cadmium mercury telluride (CdHg<sub>3</sub>Te<sub>4</sub>) [Amm2], Au at the Hg position (site 1 of 2), 1 in 12 | r²SCAN | a-axis lattice constant: 4.596 Å | b-axis lattice constant: 9.268 Å | lattice constant c: 13.15 Å | mean dopant–neighbour distance over the 4 closest atoms: 2.726 Å | per-atom volume change ΔV/V<sub>0</sub>: -1.280 %
Ag<sub>9</sub>In<sub>2</sub>Bi intermetallic [P4/mmm], neutral vacancy on the In sublattice, 24-atom cell, from the pure elements | mBEEF (remark: doubtful: it includes the strain energy of another functional's geometry) | ΔE<sub>f</sub>: 0.88 eV
Au<sub>2</sub>SiO<sub>3</sub> [Cc] | evGW0@PBEsol | median of the optical transition energies: 7.964 eV
6R-tantalum(IV) selenide, Cu at the Ta position (site 1 of 2), 1 in 8 | MACE-MPA-0 (machine-learned potential) (remark: doubtful: it includes the strain energy of another functional's geometry) | substitution energy E<sub>sub</sub>: 2.62 eV
Cu2NiAsS4 [I-42m], Ag substituting for Cu, 1 in 8 | r²SCAN | a-axis lattice constant: 5.267 Å | lattice constant c: 10.46 Å | mean dopant–neighbour distance over the 4 closest atoms: 2.471 Å | per-atom volume change ΔV/V<sub>0</sub>: 1.978 %
Sr3BSbO3 [P63/mmc], P substituting for Sb, 1 in 6 | r²SCAN+D3(BJ) (remark: doubtful: it includes the strain energy of another functional's geometry) | substitution energy E<sub>sub</sub>: 0.23 eV
wurtzite indium monophosphide | r²SCAN | theoretical largest gap near E<sub>F</sub>: 1.113 eV | theoretical E<sub>gap</sub> (HOMO-LUMO): 1.113 eV [measured: InP (P63mc): band gap = 1.42 eV (nanostructure, 300 K, photoluminescence)]
Nb4AsP3 [Pm], neutral Nb vacancy (site 6 of 8), 32-atom cell, from the pure elements | r²SCAN | ΔE<sub>f</sub>: 4.40 eV
YNiF5 [C2/c], (100) surface, 8.1 Å film | GGA-PBEsol (remark: not the ground state) | magnetic moment: 0.29 Bohr magnetons per atom
strontium tin oxide (Sr<sub>2</sub>Sn<sub>3</sub>O<sub>8</sub>) [C2/m] | r²SCAN | volume: 15.0 Å³ per atom
Mg3HfPd4 [P4/mmm], neutral Mg-on-Pd antisite (next to 8 Mg and 6 Pd), 32-atom cell | r²SCAN | electronic DOS in a window of about ±0.4 eV centered on the Fermi energy: 0.435 states/eV per atom
(100)-oriented Cs<sub>2</sub>SnBr<sub>4</sub>I<sub>2</sub> surface [I4/mmm], 11.9 Å film | AM05 | theoretical minimum vertical band gap: 1.173 eV [measured: Cs2SnBr4I2 (alloy, Fm-3m): band gap = 1.63 eV (film, from diffuse reflectance spectra)]